In experiments on MgTa2O6 (P42/mnm), the optical gap is 4.28 eV (at an unstated temperature, from the absorption edge in transmission, on a single crystal).
Q: What does PBE0 give for MgTa2O6 (P4_2/mnm, tetragonal)?
A: The calculated direct band gap is 5.26 eV, the D_calc is 7.82 g/cm³ and the energy above the convex hull of competing phases is -37 meV/atom.

Experimentally, ZnO (P63mc) has a band gap of 3.2 eV (300 K).
Q: What does HSE06 give for ZnO (Pmmn, orthorhombic)?
A: The calculated direct band gap is 2.65 eV.